Al2In3P2Sb3 (No. 160)
functional: HSE
cell volume per atom: 29 Å^3/atom

MgBe2Sb2 (P-3m1)
functional: GGA-PBEsol
cell volume per atom: 20 Å^3/atom

Ga3AlP2Sb2 (Pmm2)
functional: MACE-MPA-0 (machine-learned potential)
cell volume per atom: 25 Å^3/atom

HP1-SiS2 (P21/c), at 2 GPa
functional: PET-OMAD-S+D3(BJ) (machine-learned potential)
cell volume per atom: 19 Å^3/atom
lab value: SiS2 (I-42d) at ambient pressure: volume 21.34 Å³/atom (diffraction)

ScSbNi2O6 (R3), -1% biaxial strain in the (11-20) plane
functional: GGA-PBEsol
remark: not the ground state
cell volume per atom: 11 Å^3/atom

titanium nickel silicide (TiNiSi2) (No. 129)
functional: HSE
cell volume per atom: 13 Å^3/atom

ZrNb2 (Fmmm)
functional: HSE
cell volume per atom: 20 Å^3/atom

potassium scandium indium chloride (K2ScInCl6) (No. 148)
functional: GGA-PBEsol
cell volume per atom: 30 Å^3/atom

magnesium boronitride (Mg3BN3) (No. 123)
functional: WC
cell volume per atom: 11 Å^3/atom
lab value: Mg3BN3 (P63/mmc): volume 12.46 Å³/atom (diffraction)

copper antimonide (CuSb2) (No. 58)
functional: MS-B86bl
cell volume per atom: 23 Å^3/atom

LiMgTlO3 (Imm2)
functional: GGA-PBEsol
cell volume per atom: 11 Å^3/atom

tin silicide (SnSi2) (No. 10)
functional: PET-MAD-S 1.6 (machine-learned potential)
cell volume per atom: 25 Å^3/atom

rubidium sodium magnesium oxide (RbNaMgO2) (No. 15), at a pressure of 5 GPa
functional: r²SCAN
cell volume per atom: 15 Å^3/atom

cesium indium bismuth hydride (CsInBiH) (No. 156)
functional: LDA
cell volume per atom: 31 Å^3/atom

cesium silver sulfide (CsAgS) (No. 129)
functional: r²SCAN
cell volume per atom: 28 Å^3/atom

hcp Al (P63/mmc)
functional: HSE12s
cell volume per atom: 16 Å^3/atom
lab value: Al (Fm-3m): volume 16.41 Å³/atom (diffraction)

rock salt tin monoarsenide (No. 225), at a pressure of 2 GPa
functional: LDA
cell volume per atom: 22 Å^3/atom

Ga5P2AsSb2 (No. 119)
functional: r²SCAN
cell volume per atom: 24 Å^3/atom

LaCu2InO4 (P-3m1), -1.5% biaxial strain in the (0001) plane
functional: GGA-PBEsol
cell volume per atom: 16 Å^3/atom

scandium rubidium copper oxide (Sc3RbCu2O6) (No. 12)
functional: r²SCAN
cell volume per atom: 14 Å^3/atom

Sr-Pt-Cu compound SrPtCu (No. 187)
functional: r2SCAN+SOC
cell volume per atom: 22 Å^3/atom

NaGeP (No. 160)
functional: SevenNet-l3i5+D3(BJ) (machine-learned potential)
cell volume per atom: 21 Å^3/atom

RbAgSe (P4/nmm)
functional: LDA
cell volume per atom: 26 Å^3/atom

MgRhPtAl (F-43m)
functional: rVV10
cell volume per atom: 15 Å^3/atom

Cu-Zn-Al compound CuZn2Al (No. 59)
functional: PET-OMAD-S (machine-learned potential)
remark: doubtful: it relaxed to a cell whose proportions differ from the given one's by over 8%
cell volume per atom: 13 Å^3/atom

cesium silver iodide (Cs4AgI3) (No. 65), at a pressure of 8 GPa
functional: rSCAN
cell volume per atom: 38 Å^3/atom

Ta-Cu-Zn compound TaCuZn2 (No. 99)
functional: PET-OMat-S (machine-learned potential)
cell volume per atom: 15 Å^3/atom

BaMg2As2 (I4/mmm)
functional: GGA-PBEsol
cell volume per atom: 25 Å^3/atom

barium lanthanum niobium oxide (Ba2LaNbO6) (No. 12), [100] axis strained uniaxially by +2%
functional: GGA-PBEsol
cell volume per atom: 16 Å^3/atom
lab value: unstrained Ba2LaNbO6 (C2/m): volume 15.61 Å³/atom (300 K, diffraction)

Ti-Mo-Cu compound TiMoCu (No. 129)
functional: AM05
cell volume per atom: 14 Å^3/atom

Pd-Au-Sn compound PdAuSn (No. 107)
functional: HSE
cell volume per atom: 18 Å^3/atom

tungstia (WO3) (No. 113), (100) biaxial strain, ε = -1.5%
functional: GGA-PBEsol
cell volume per atom: 14 Å^3/atom
lab value: unstrained WO3 (P21/c): volume 13.24 Å³/atom (diffraction)